Calculated properties

monoclinic Si3AsP2 (C2/m) / HSE06 / average volume per atom 24.2 Å^3/atom
trigonal ordered BaSr1.5Ca0.5MgSi2O8 (P3m1) / r²SCAN+rVV10 / average volume per atom 12.8 Å^3/atom
rhombohedral Sc16Hf15WN32 (scandium hafnium tungsten nitride) (R-3m) / r2SCAN / average volume per atom 11.4 Å^3/atom
monoclinic Sb2SeS2 (C2/m) / r²SCAN+rVV10 / average volume per atom 27.1 Å^3/atom
cubic ReN2 (rhenium nitride) (Pa-3) / r2SCAN / average volume per atom 9.9 Å^3/atom
orthorhombic Ti2ZnN (titanium zinc nitride) (Cmcm) / r2SCAN / average volume per atom 12.6 Å^3/atom
rhombohedral Sr3Ga2As2S2 (R-3m) / r2SCAN / average volume per atom 25.8 Å^3/atom
monoclinic Ti3CO (C2/c) / r2SCAN / average volume per atom 11.7 Å^3/atom
InGa4N5 (I-4) / r2SCAN / average volume per atom 12.1 Å^3/atom
orthorhombic Be3Ge2SiAs6 (Pna21) / r²SCAN+rVV10 / average volume per atom 19.3 Å^3/atom
orthorhombic PdTe4 (palladium telluride) (Pmna) / r²SCAN+rVV10 / average volume per atom 28.1 Å^3/atom
tetragonal B2SO6 (I-42m) / r²SCAN+rVV10 / average volume per atom 12.0 Å^3/atom
Ca2SnSb(SO4)6 (R3), no spin / r²SCANh / average volume per atom 14.9 Å^3/atom
tetragonal Y2Mo2O7 (yttrium molybdenum oxide) (I41/a) / r²SCAN+U+rVV10 / average volume per atom 12.3 Å^3/atom; vs measured: Y2Mo2O7 (Fd-3m): volume 12.17 Å³/atom (diffraction)
cubic Ba6Si2O9S (Fm-3m) / r2SCAN / average volume per atom 20.3 Å^3/atom
cubic Ba4Te3 (barium telluride) (I-43d) / r²SCAN+rVV10 / average volume per atom 39.5 Å^3/atom
Mo6Ni16Si7 (Fm-3m) / r2SCAN / average volume per atom 11.6 Å^3/atom
Lu2Co2Ga (Immm) / PBEsol / average volume per atom 16.6 Å^3/atom
CdPtO3 (R-3) / r2SCAN / average volume per atom 12.4 Å^3/atom
orthorhombic ordered In0.2Al0.8N (Cmc21) / r2SCAN / average volume per atom 11.3 Å^3/atom
tetragonal Fe13Co3 intermetallic (P4/mmm) / r2SCAN / average volume per atom 11.5 Å^3/atom
calcium-ferrite-type CaGa2O4 / r2SCAN / average volume per atom 10.3 Å^3/atom; vs measured: CaGa2O4 (P21/c): volume 13.29 Å³/atom (diffraction)
monoclinic KTl3UO5 (potassium thallium uranium oxide) (Cm) / r2SCAN / average volume per atom 19.7 Å^3/atom
NaAgMgZnGa2S6 (C2) / HSE06 / average volume per atom 22.1 Å^3/atom